[DFT-PBEsol] Al2PAs in R3m, (11-20) surface, 5.9 Å film: surface energy = 0.94 J/m2
[DFT-PBEsol] MgZn2CdO4 in Pm, #6: mean electron mass = 0.14 m_e
[DFT-PBE] CoNiSi2(100) slab in P2_1, #4, film 4.5 angstroms in thickness: work function = 4.73 eV
[r2SCAN+rVV10] WMoSe4 in Pmmn, sheet, 2 layers: computed band gap = 1.28 eV; vs lab value: Mo0.5W0.5Se2 (monolayer, P63/mmc): optical gap 1.65 eV (monolayer, 12 K, photoluminescence)
[r2SCAN+rVV10] Nb2STeSe2, ultrathin sheet: density of states within about 0.4 eV of the Fermi level = 0.610 states/eV per atom
[PBE+D3(BJ)] ZrSn3S8 in P2/m, #10, ultrathin sheet, 2 ML: cleavage energy = 0.35 J/m2
[DFT-r2SCAN] wurtzite MgO in P63mc, (11-20) surface, 9.9 Å film: ionization energy = 5.87 eV; vs lab value: MgO (Fm-3m): ionisation energy 6.7 eV (MIES)
[DFT-HSE06] Sc2SeTe2, ultrathin sheet (remark: doubtful): electron affinity = 4.41 eV